Calculated properties

When Hf₃NbCN₃ (Amm2) (-1.5% biaxial strain in the (001) plane, other dimensions held) is calculated with vdW-DF-cx, the density of states within about 0.2 eV of the Fermi level is 0.285 states/eV per atom.
We ran rVV10 on C₁₆H₁₂O₂Se₉ (P1̄) (on the lattice of C16H12O2S9) and found that its mean electron effective mass is 5.53 electron masses.
We ran PBEsol+DMFT on the Mn-Rh-Al compound MnRh₂Al (P4/mmm) and found that its calculated band gap is 0.00 eV.
We ran PBEsol on the uranium cobalt silicide UCo₅Si₃ (P4/mmm) and found that its density is 9.176 g/cm³, its mean distance to the nearest neighbour is 2.368 Å, its lattice constant a is 3.846 Å, its lattice constant c is 7.548 Å and its mean distance from the Co site to its first shell of neighbours is 2.399 Å.
When BaCrF6 (R-3m) (spins alternating (0001) planes) is calculated with LDA (remark: doubtful: it includes the strain energy of another functional's geometry), the energy relative to the ferromagnetic start is 23.55 meV per Cr atom.
We ran r2SCAN on the magnesium cadmium zinc telluride MgCd₄Zn₂Te₇ (Imm2) and found that its longest distance from Zn to its first shell of neighbours is 2.690 Å.
When C₄H₂₀B₄F₂N₂O₆ (P1̄) (at 3 GPa) is calculated with HSE06+D3(BJ), the calculated band gap is 5.20 eV.
We ran r2SCAN on the Lu-Co compound LuCo (Cmcm) and found that its density of states within about 0.2 eV of the Fermi level is 0.899 states/eV per atom and its mean Fermi velocity is 1.876 10⁵ m/s.
When Si2S3Se (P-1) (P-1 order with 50% unlike pairs) is calculated with r2SCAN+D3(BJ), the volume is 25.3 Å³ per atom.
We ran EAM (force field) on ordered W₁.₅Mo₁.₅Ni (P4mm) and found that its lowest optical phonon at the zone centre (negative if imaginary) is 84.41 cm⁻¹.
We ran r2SCAN-L on the Hf-Cr-Au compound HfCrAu₆ (P4/mmm) (remark: not the ground state) and found that its net magnetic moment is 0.60 μB per atom.
We ran AM05 on HfCoNiSi2 (Cccm) and found that its density of states within about 0.2 eV of the Fermi level is 0.594 states/eV per atom.
We ran AM05 on the V-Au-Ni compound VAu₆Ni (P4/mmm) and found that its net magnetic moment is 0.00 μB per atom.
We ran r2SCAN on the Au-Pb-Bi compound AuPbBi (P3m1) (-1% biaxial strain in the (0001) plane) and found that its strain normal to the (0001) plane is 1.126 %.
When Hg₃Sn₃Se₄Te₂ (C2/m) (on the lattice of Pb3Sn3Se4Te2) is calculated with r2SCAN, the density of states within about 0.4 eV of the Fermi level is 0.288 states/eV per atom.
We ran r2SCAN on Cu₃AsS₄ (P4̄3m) (+3% uniaxial strain along [001]) and found that its density is 4.467 g/cm³, its mean distance to the nearest neighbour is 2.277 Å, its shortest distance from S to its first shell of neighbours is 2.271 Å, its longest distance from S to its first shell of neighbours is 2.303 Å and its mean transverse strain is -1.128 %. Experimentally, unstrained Cu3AsS4 (enargite, Pmn21) has a density of 4.4 g/cm³ (mineral, specific gravity).
When C₆H₈Al₂O₄ (P1̄) (-1% uniaxial strain along [001]) is calculated with rVV10, the energy relative to the unstrained cell is 0.023 meV/atom and the uniaxial stress, positive in tension is -0.073 GPa.
When silicon carbide (SiC) (P3m1) is calculated with LDA, the volume is 10.2 Å³ per atom. When SiC (R3m) is measured, the volume is 10.33 Å³/atom (diffraction).
We ran PBEsol on ordered Zr₀.₅Hf₀.₅O₂ (R3̄m) and found that its calculated band gap is 3.49 eV.
When ScAl2Ga2N5 (I-4m2) (+1% biaxial strain in the (001) plane, other dimensions held) is calculated with HSE06, the calculated band gap is 3.71 eV.
We ran r2SCAN on Hf₂Zr₂S₇Se (P3m1) (remark: doubtful: it includes the strain energy of another functional's geometry) and found that its formation energy is -1.79 eV per atom.
When Heusler NbCo₂Al is calculated with PBEsol, the lattice constant a is 5.892 Å, the density is 7.721 g/cm³, the mean distance to the nearest neighbour is 2.551 Å, the shortest distance from Al to its first shell of neighbours is 2.551 Å and the longest distance from Al to its first shell of neighbours is 2.551 Å. In experiments on it, a = 5.935 Å.
We ran mBJ on CH₄N₂Te (Pnma) and found that its hole mass (harmonic mean over directions) is 2.768 m_e.
We ran SOGGA on the lanthanum iron palladium germanide La₂FePdGe₄ (Amm2) (spins ferromagnetic) (remark: doubtful: it includes the strain energy of another functional's geometry) and found that its formation energy is -0.74 eV per atom.